HSE06+D3 run on CaSnCl₄ (C2/m) finished: computed min. direct gap = 3.90 eV, computed band-gap energy (incl. SOC) = 3.71 eV, density ρ = 2.97 g/cm3, E_hull (compound itself excluded from the hull) = 61 meV per atom
r²SCAN run on LiNi₄Cu₇ (P4mm) finished: bulk modulus B = 153 GPa
r²SCAN+rVV10 run on Ba2Ag5Zn5 (Amm2), (012) surface (remark: perhaps lowered by a distortion) finished: surface energy σ = 0.98 J/m²
derived from HSE06, and from the study of doping limits (r²SCAN, against HSE06's band edges) run on CsGaP (C2/m) finished: width of the Fermi-level window between the doping limits = 1.31 eV
r²SCAN run on Lu₃Pt₅ (P6̄2m) finished: atomic volume = 19.2 A^3/atom
r²SCAN+rVV10 run on Cu2ZnSiTe4 (I-4), neutral Cu vacancy finished: change in net magnetic moment per vacancy = 0.00 Bohr magnetons
r²SCAN run on Zr₁₅N₁₆ (P1̄) finished: bulk modulus B = 247 GPa
GGA-PBEsol run on Sc2TiIr5B2 (P4/mbm), (311) surface finished: workfunction = 4.43 eV
G0W0@r²SCAN run on Ag₂PbSe₂ (P3̄m1) finished: bandgap calculated with G0W0 = 0.89 eV
r²SCAN run on Nb2Te (C2/m), (001) surface finished: non-dissociative H₂O adsorption energy with the r2SCAN functional = -0.59 eV
r²SCAN run on Mn₁₁Pd₂₁ (P4/mmm) finished: formation energy per atom = -0.44 eV per atom
r²SCAN+U run on PbCeV₂O₈ (I4̄) finished: formation energy per atom = -2.58 eV per atom
r²SCAN+rVV10 run on ordered MoSe₀.₅S₁.₅ (P6₃/mmc) finished: density ρ = 5.42 g/cm3, E_hull (compound itself excluded from the hull) = 1 meV per atom, cohesive energy E_c = 4.92 eV per atom
r²SCAN+rVV10 run on BaLa₂ZnO₅ (I4/mcm) finished: density ρ = 6.82 g/cm3, E_hull (compound itself excluded from the hull) = -29 meV per atom, cohesive energy E_c = 6.09 eV per atom
r²SCAN+rVV10 run on TbBr (R3̄m) finished: equilibrium crystal shape (ECS) elongation = 1, ECS flatness = 4.6, area fraction of the dominant facet family in the Wulff shape = 71 %, weighted surface energy of the Wulff shape = 0.27 J/m², ΔE_f (5 nm particle) = -1.367 eV per atom, ECS sphericity = 0.64
r²SCAN+rVV10 run on Bi₁₄CrO₂₄ (P1) finished: atomic volume = 16.4 A^3/atom
HSEsol run on CsRb7Na16Sb8Se32 (I-42m) finished: atomic volume = 31.6 A^3/atom
the filling of voids (a learned potential's choice of filling) run on CuGaOS (P2₁/c), element: Ag finished: silver uptake in atoms per formula unit = 1
HSE run on Y2WO6 (P212121) finished: computed band gap E_g = 5.01 eV
r²SCAN run on AgHg2GaSe4 (I-42m), (001) surface finished: surface energy σ = 0.14 J/m²
r²SCAN run on Hf₂TiN₃ (P3̄m1) finished: atomic volume = 10.9 A^3/atom
G0W0 with spin-orbit coupling run on Bi₂(SeO₃)₂(SeO₄) (C2/c) finished: computed band gap E_g = 5.28 eV
r²SCAN+rVV10 run on α-SrSiO3 (C2/c) finished: equilibrium crystal shape (ECS) elongation = 1.31, ECS flatness = 1.09, area fraction of the dominant facet family in the Wulff shape = 23 %, weighted surface energy of the Wulff shape = 0.99 J/m², ΔE_f (5 nm particle) = -3.192 eV per atom, ECS sphericity = 0.908
r²SCAN+U run on Cs₃BaCu₄(SO₄)₈ (P1) (remark: the magnetic order is undecided) finished: largest atomic magnetic moment = 1.03 Bohr magnetons, μ_0M_s = 0.05 T, energy advantage of parallel spin alignment over the best alternative arrangement = -6 meV per magnetic atom
r²SCAN run on FeCo₆(213̄1) slab (R3̄) finished: surface energy σ = 2.43 J/m²
LDA against the same mixture relaxed again run on CaSc₂O₄ (Pnma), compare: mixture finished: formation energy with respect to competing phases (LDA) = -21 meV per atom
G0W0 with spin-orbit coupling run on CdZn3Se4 (P-43m) finished: computed band gap E_g = 2.30 eV [experiment: CdZn3Se4 (alloy, F-43m): band gap 2.46 eV (film, 15 K, photoluminescence)]
r²SCAN run on NiPd₄ (I4/mmm) finished: bulk modulus B = 184 GPa
GGA-PBEsol run on Mn₂SiS₄ (Pnma) finished: weighted surface energy of the Wulff shape = 0.36 J/m², area fraction of the dominant facet family in the Wulff shape = 42 %, ECS flatness = 1.92, equilibrium crystal shape (ECS) elongation = 1.12, ECS sphericity = 0.83, ΔE_f (5 nm particle) = -0.502 eV per atom
HSEsol run on wurtzite-derived Mg₂SbN₃ finished: atomic volume = 13.2 A^3/atom
r²SCAN run on Mn₁₆Rh₁₅AuSi₁₆ (Cm) finished: atomic volume = 14.0 A^3/atom
HSE run on Ca₇MgGe₁₆O₄₀ (P1) finished: atomic volume = 11.3 A^3/atom